Computed values

D019 Fe3Sn [P63/mmc] (+1% uniaxial strain along [1-100], other dimensions held) was studied in HSE12, where its magnetic moment equals 2.24 Bohr magnetons per atom. Experiment gives Fe3Sn (P63/mmc) a net moment of 1.7 μB/atom (at 2 K, by SQUID magnetometry, on a single crystal).
CuAgMnSiTe4 [I-4] was studied in DFT (PBEsol), where its magnetic moment equals 0.61 Bohr magnetons per atom.